Computed values

With DFT-r2SCAN, we obtain for NaZr₂As₃O₁₂ (R3̄c) a magnetic moment of 0.00 μB/atom. With DFT-PBE, we obtain for Ni₂TmSi₂ (I4/mmm) (remark: 4f moments left out) a magnetic moment of 0.00 μB/atom. Calculations on NiCs₂Sb₂ (Pmma) with DFT-r2SCAN yield a magnetic moment of 0.00 μB/atom. Calculations on ThMnAl (Amm2) with DFT-r2SCAN yield a magnetic moment of 0.01 μB/atom. Calculations on CdNa₂Se₂ (Cc) with DFT-r2SCAN yield a magnetic moment of 0.00 μB/atom. Calculations on TlBe2F5 (P4132) with DFT-r2SCAN yield a magnetic moment of 0.00 μB/atom. With DFT-r2SCAN, we obtain for Cu₄ZrP₃ (R3̄m) a magnetic moment of 0.00 μB/atom. With DFT-r2SCAN, we obtain for CsRbPa2Se6 (P21/m) a magnetic moment of 0.00 μB/atom. With DFT-HSE06, we obtain for LiI (Fm3̄m) a magnetic moment of 0.00 μB/atom. With r2SCAN+rVV10, we obtain for kesterite-type ZnCu₂GeS₄ a magnetic moment of 0.00 μB/atom. Calculations on U₉B₂N₉ (P3m1) with DFT-r2SCAN (remark: the magnetic order is undecided) yield a magnetic moment of 0.74 μB/atom. With r2SCAN+rVV10, we obtain for SnIn₂ZnSb₄ (I4̄2m) a magnetic moment of 0.00 μB/atom. Calculations on Ir₂Na₂Cs₄O₉ (Fmmm) with DFT-r2SCAN yield a magnetic moment of 0.06 μB/atom. Calculations on NbCsN₂ (I4̄2d) with DFT-PBE yield a magnetic moment of 0.00 μB/atom. With r2SCAN+U, we obtain for CrFeO₄ (Pc) a magnetic moment of 0.00 μB/atom. Calculations on TiLu₂PbO₆ (P2₁/m) with DFT-r2SCAN yield a magnetic moment of 0.00 μB/atom. Calculations on Pt₄Se₃Cl₂ (I4̄m2) with r2SCAN+rVV10 yield a magnetic moment of 0.00 μB/atom. Calculations on ReFeBa₂O₆ (P6₃mc) with DFT-r2SCAN yield a magnetic moment of 0.30 μB/atom. Experimentally, ReFeBa2O6 (ordered double perovskite, Fm-3m) has a saturation moment per atom of 0.3 μB (high-field magnetization). With DFT-r2SCAN, we obtain for Au₂Mn₂Ti (I4/mmm) a magnetic moment of 0.00 μB/atom. With DFT-r2SCAN, we obtain for BiAgLi₂O₄ (P2/c) a magnetic moment of 0.00 μB/atom. With DFT-r2SCAN, we obtain for Pb₅Pd₃Na₇ (P31m) a magnetic moment of 0.02 μB/atom. With r2SCAN+rVV10, we obtain for Rb₅S₂Cl (P2₁2₁2₁) a magnetic moment of 0.00 μB/atom. With DFT-r2SCAN, we obtain for Ir₃RhCo₂Fe₂ (P6̄m2) a magnetic moment of 0.00 μB/atom. With DFT-r2SCAN, we obtain for HfPdGa (P-62c) a magnetic moment of 0.00 μB/atom. With DFT-PBEsol, we obtain for Hf5CuSn3 (P63/mcm) a magnetic moment of 0.00 μB/atom. Calculations on Al₃Ir₄Fe (Im3̄m) with DFT-r2SCAN yield a magnetic moment of 0.00 μB/atom. Calculations on NbAlO₄ (P4̄2₁m) with DFT-r2SCAN yield a magnetic moment of 0.00 μB/atom. Calculations on half-Heusler SnNiU with DFT-PBE yield a magnetic moment of 0.67 μB/atom. Calculations on V₇O₆F₂ (R3̄m) with r2SCAN+U+rVV10 (remark: the magnetic order is undecided) yield a magnetic moment of 0.00 μB/atom. Calculations on LiNiAsO4 (Imma) with r2SCAN+U yield a magnetic moment of 0.00 μB/atom. With r2SCAN+rVV10, we obtain for Ta₃HfSe₂ (P4mm) a magnetic moment of 0.00 μB/atom. Calculations on Al₂BaSiS₆ (P1) with r2SCAN+rVV10 yield a magnetic moment of 0.00 μB/atom.